MACE-MPA-0 (machine-learned potential) gives cubic MoBaO3 (remark: without LO-TO splitting) a highest zone-center phonon frequency of 435 cm⁻¹. MACE-MPA-0+D3(BJ) (machine-learned potential) gives NaP2SbSe6 in C2, No. 5 (remark: without LO-TO splitting) a highest zone-center phonon frequency of 434 cm⁻¹. DFT (PBEsol) gives NiPtCoFe in Pmmm, No. 47 (remark: without LO-TO splitting) a highest zone-center phonon frequency of 260 cm⁻¹. DFT (PBE) predicts that gray antimony (Sb) (ε = +2% along [11-20], all other strain components zero) (remark: without LO-TO splitting) has a highest zone-center phonon frequency of 148 cm⁻¹. In the lab, unstrained Sb (R-3m) shows a highest zone-centre phonon of 155.8 cm⁻¹ (single crystal, 7 K, femtosecond pump-probe reflectivity).